{"compound": "CoFe", "space_group": "No. 13", "expt.": "CoFe (Pm-3m): volume 11.66 Å³/atom (diffraction)", "method": "PET-OMat-S (machine-learned potential)", "cell volume per atom [Å³ per atom]": 11.4}
{"compound": "TaW3S2Se6", "space_group": "No. 6", "system": "+0.75% axial strain in the [001] direction", "method": "PBE+D3(BJ)", "cell volume per atom [Å³ per atom]": 19.6}